Computed values

trigonal SnTiS2Se2 in P3m1, at 4 GPa; r²SCAN+rVV10; ΔV/V -8.799 %
tetragonal Ti3Pt5 in P4/mmm; SevenNet-l3i5 (machine-learned potential); V/N 15.9 Å^3/atom; vs expt.: Ti3Pt5 (Ibam): volume 15.21 Å³/atom (diffraction)
rhombohedral LuBiO3 in R-3; optB88-vdW; V/N 15.5 Å^3/atom
trigonal HgZn5Se6 in P3m1; DFT (r2SCAN); conduction-band effective mass 0.10 m_e